Simulation summary

## ScInSi2Te6 (R3)
r2SCAN+rVV10 results
volume: 31 Å^3/atom

## NiAs-type TiTe
r2SCAN meta-GGA results
volume: 21 Å^3/atom
experiment: volume 20.34 Å³/atom (diffraction)

## Ba2ScSbO6 (Fm-3m)
HSE06 hybrid DFT results
volume: 14 Å^3/atom

## Y2NbO4N (Pnma, orthorhombic)
r2SCAN+rVV10 results
volume: 14 Å^3/atom

## Os2Rh (Cmcm, orthorhombic)
DFT (PBE) results
volume: 14 Å^3/atom

## HfBeB (P63/mmc, hexagonal)
r2SCAN meta-GGA results
volume: 11 Å^3/atom

## InSiTe3 (R-3, rhombohedral)
r2SCAN meta-GGA results
volume: 33 Å^3/atom

## Cs2AuF (Pmmm, orthorhombic)
r2SCAN meta-GGA results
volume: 35 Å^3/atom

## LuB2C (Pbam, orthorhombic)
r2SCAN+rVV10 results
volume: 10 Å^3/atom

## InSn2Br5 (I4/mcm, tetragonal)
r2SCAN meta-GGA results
volume: 32 Å^3/atom

## Sr3Tl2Ge (Cmcm, orthorhombic)
r2SCAN+rVV10 results
volume: 33 Å^3/atom

## MnFeSi (P-3m1, trigonal)
r2SCAN meta-GGA results
volume: 12 Å^3/atom

## Ca2PtZn (Fm-3m, cubic)
r2SCAN meta-GGA results
volume: 22 Å^3/atom

## GaSCl (Pnnm, orthorhombic)
vdW-DF3-opt2 results
volume: 23 Å^3/atom

## MgIr2Al (Fm-3m, cubic)
DFT (PBEsol) results
volume: 14 Å^3/atom

## Sn(TeO3)2 (Pc)
r2SCAN meta-GGA results
volume: 16 Å^3/atom

## Li2MgF4 (Cmmm)
rev-vdW-DF2 results
volume: 10 Å^3/atom

## VCrH3 (Cmme, orthorhombic)
r2SCAN meta-GGA results
volume: 8 Å^3/atom

## RbCo2P2 (I4/mmm, tetragonal)
r2SCAN meta-GGA results
volume: 19 Å^3/atom

## MgCuGe (P4/nmm, tetragonal)
r2SCAN+rVV10 results
volume: 16 Å^3/atom

## WNi3Si4 (R3)
r2SCAN meta-GGA results
volume: 12 Å^3/atom

## Tl3BiF6 (P-6, hexagonal)
r2SCAN meta-GGA results
volume: 19 Å^3/atom

## YAs2P3 (P21/m, monoclinic)
r2SCAN meta-GGA results
volume: 22 Å^3/atom

## PtP2H2 (Pbca, orthorhombic)
r2SCAN+rVV10 results
volume: 13 Å^3/atom